Within HSE06+D3(BJ), C10H6Br2AgI4N2 (space group P-1) (at 2 GPa) is found to have an average volume per atom of 16 Å³/atom.
Mo8Cr (space group I4/mmm) (+2% biaxial strain in the (001) plane) was studied in r2SCAN+rVV10, where its N(E) within ~0.2 eV of EF equals 0.591 states/eV per atom and its ⟨σ∥⟩ (tension positive) equals 10.45 GPa.
Na3P (space group Pm-3m) was studied in HISS, where its bulk modulus equals 15 GPa. Measurements on Na3P (hexagonal Na3As-type, P63/mmc) find a bulk modulus of 26.5 GPa (powder, 300 K, XRD pressure-volume data).
Within r2SCAN, Cd2Hg4S3Se3 (space group Cm) (remark: doubtful: the gap is so narrow that the bands may be crossed or inverted) is found to have a calculated Eg of 0.0 eV.